Simulation summary

According to PBEsol, Cs2TlBr3 (Immm) has a lowest optical phonon frequency at Γ (imaginary shown as negative) of -32.95 cm^-1, a one-third of the trace of the high-frequency dielectric tensor of 3.274 and an orientationally averaged refractive index in the long-wavelength limit of 1.810.

According to PET-OMat-S (machine-learned potential), La3Co7Pd2 (R-3m) has a lowest optical phonon frequency at Γ (imaginary shown as negative) of 36.07 cm^-1.

At the PBEsol level, trigonal BaGe4O9 (#150) shows a lowest optical phonon frequency at Γ (imaginary shown as negative) of 49.32 cm^-1, a one-third of the trace of the high-frequency dielectric tensor of 3.541, an orientationally averaged refractive index in the long-wavelength limit of 1.882 and an optical birefringence (extraordinary minus ordinary) of -0.020. In the lab, BaGe4O9 (P321) shows a refractive index of 1.783 (at 589 nm, along c, polarizing microscope).

At the HSE06 level, cubic VCu3 (#225) shows a lowest optical phonon frequency at Γ (imaginary shown as negative) of 176.6 cm^-1.

According to MACE-MPA-0 (machine-learned potential), CrCo3Te4 (P-43m) has a lowest optical phonon frequency at Γ (imaginary shown as negative) of 61.15 cm^-1.

At the PBEsol level, trigonal TlZnSbBr6 (#149) shows a lowest optical phonon frequency at Γ (imaginary shown as negative) of 18.92 cm^-1, a one-third of the trace of the high-frequency dielectric tensor of 4.912 and an orientationally averaged refractive index in the long-wavelength limit of 2.216.

According to PBEsol, Ti4IrRh3As4 (P-43m) has a lowest optical phonon frequency at Γ (imaginary shown as negative) of 121.3 cm^-1 and an optical birefringence (extraordinary minus ordinary) of 0.000.

According to rVV10, Zr5SSe9 (P3m1) has a lowest optical phonon frequency at Γ (imaginary shown as negative) of 14.50 cm^-1.

According to PET-MAD-S 1.6 (machine-learned potential), Pb6Si3C (R3m) has a lowest optical phonon frequency at Γ (imaginary shown as negative) of 21.11 cm^-1.

At the PBEsol level, TaCoSi (Cmcm) shows a lowest optical phonon frequency at Γ (imaginary shown as negative) of 115.5 cm^-1.

According to PET-OMat-S (machine-learned potential), tetragonal Rh3Au5 (#119) has a lowest optical phonon frequency at Γ (imaginary shown as negative) of 61.47 cm^-1.

According to PBEsol, hexagonal TiPdS2 (#187) has a lowest optical phonon frequency at Γ (imaginary shown as negative) of 89.28 cm^-1.

At the LDA level, orthorhombic PdNiCuSn (#47) shows a lowest optical phonon frequency at Γ (imaginary shown as negative) of 118.2 cm^-1.

At the rVV10 level, monoclinic C28H18N2O2 (#14) (at 6 GPa) shows a lowest optical phonon frequency at Γ (imaginary shown as negative) of 25.99 cm^-1.

At the PET-MAD-S 1.6 (machine-learned potential) level, PdSi2 (Pnnm) shows a lowest optical phonon frequency at Γ (imaginary shown as negative) of 84.02 cm^-1.

At the PET-MAD-S 1.6 (machine-learned potential) level, tetragonal CuGaBr4 (#82) shows a lowest optical phonon frequency at Γ (imaginary shown as negative) of 49.38 cm^-1.